[HSE] monoclinic BaCa2I5Br [Cm, monoclinic] (remark: doubtful: it includes the strain energy of another functional's geometry): enthalpy of mixing ΔH_mix from the P-31m end members BaCa2Br6 and BaCa2I6 = 2.331 meV/atom
[r2SCAN+D3(BJ)] Ba2Sr2CaO5 [Cm] (remark: doubtful): direction-averaged hole mass m_h (harmonic mean) = 1.002 mₑ
[GGA-PBEsol] Ru2CuAl3 [Cmmm], at 5 GPa: lowest zone-centre optic mode frequency (negative when imaginary) = 139.6 cm^-1
[GGA-PBEsol] InGa2As3 [P63mc], on the lattice of InGa2P3: computed band-gap energy = 0.44 eV
[GGA-PBEsol] Ga5Al2P3Sb4 [R3m]: VRH shear modulus G = 35.98 GPa, E_Hill = 90.45 GPa, c11 = 114.8 GPa, c12 = 37.07 GPa, c13 = 31.64 GPa, c33 = 127.9 GPa
[HSE] monoclinic Hg3ZnS3Te [Pm, monoclinic]: volume per atom = 26.6 Å³ per atom
[MS-PBEl] cubic intermetallic ZrIn6 [Fm-3m, cubic]: volume per atom = 25.3 Å³ per atom
[PET-MAD-S 1.6 (machine-learned potential)] cubic aluminum niobium oxide AlNbO4 [F-43m, cubic]: bulk elastic modulus = 97 GPa
[r2SCAN+D3(BJ)-ATM] orthorhombic magnesium cadmium zinc telluride Mg2CdZnTe4 [Pmm2, orthorhombic]: enthalpy of formation = -0.78 eV per atom
[HSE] cubic intermetallic VWNbRu [F-43m, cubic] (remark: doubtful): mean carrier speed at the Fermi energy = 3.127 10⁵ m/s
[GGA-PBEsol] rock-salt SnSe [Fm-3m]: bulk elastic modulus = 55 GPa; vs experiment: SnSe (alpha-SnSe, GeS type, orthorhombic Pnma): bulk modulus 31.1 GPa (synchrotron powder XRD in DAC)
[GW (G₀W₀@r2SCAN)] rhombohedral rubidium mercury phosphide Rb4HgP2 [R-3m, rhombohedral]: computed band-gap energy = 1.72 eV
[r²SCAN] cubic intermetallic LiTiIrSn [F-43m, cubic]: volume per atom = 15.4 Å³ per atom
[HSE06+D3] rhombohedral C5N4 [R3c, rhombohedral], at 2 GPa (remark: without LO-TO splitting): highest Γ-point phonon frequency = 2462 cm^-1
[r²SCAN] tetragonal scandium ruthenium phosphide ScRu2P2 [I4/mmm, tetragonal]: electronic DOS in a window of about ±0.2 eV centered on the Fermi energy = 0.362 states/eV per atom, free-carrier plasma energy averaged over all directions = 4.412 eV, in-plane Drude plasma frequency = 3.899 eV, unscreened plasma frequency along c = 5.291 eV, direction-averaged resistivity scaling figure of merit (ρ_0λ) = 15.06 10⁻¹⁶ Ω m², ρλ figure of merit for basal-plane transport = 17.97 10⁻¹⁶ Ω m²
[r²SCAN] monoclinic cesium aluminum selenide CsAlSe3 [Cc, monoclinic], ε_biax = -0.8% in the (001) plane: strain-induced change in total energy = 0.372 meV/atom, ⟨σ_∥⟩ (tension positive) = -0.247 GPa
[DFT-LDA] triclinic PbB2ZrSO5 [P1, triclinic]: volume per atom = 13.3 Å³ per atom
[MACE-MPA-0 (machine-learned potential)] SrMgZn2 [Amm2]: enthalpy of formation = -0.13 eV per atom
[PET-OMAD-S (machine-learned potential)] cubic Hf3NbCN3 [Pm-3m, cubic] (remark: without LO-TO splitting): highest Γ-point phonon frequency = 594 cm^-1
[GGA-PBEsol] GeSn2Se2Te [P3m1]: enthalpy of formation = -0.32 eV per atom
[GGA-PBEsol] rhombohedral calcium zirconium nitride CaZrN2 [R-3m, rhombohedral], biaxially strained by +1% in the (0001) plane, cell otherwise fixed: computed E_g (direct) = 1.046 eV
[r²SCAN] tetragonal intermetallic Nb2Cu [P4/nmm, tetragonal]: phonon-limited basal-plane resistivity at room temperature = 23.45 μΩ-cm, ρ_c (phonon-limited, 300 K) = 33.14 μΩ-cm, λ = 0.630, electron mean free path at room temperature = 5.004 nm
[GGA-PBEsol] rhombohedral perovskite LaCuO3, +2.4% strain applied along the [0001] axis: electronic DOS in a window of about ±0.2 eV centered on the Fermi energy = 0.276 states/eV per atom, strain-induced change in total energy = 3.841 meV/atom, uniaxial tensile stress (negative in compression) = 4.498 GPa
[TM] monoclinic Sr4Br3Cl5 [Pm, monoclinic]: enthalpy of formation = -2.53 eV per atom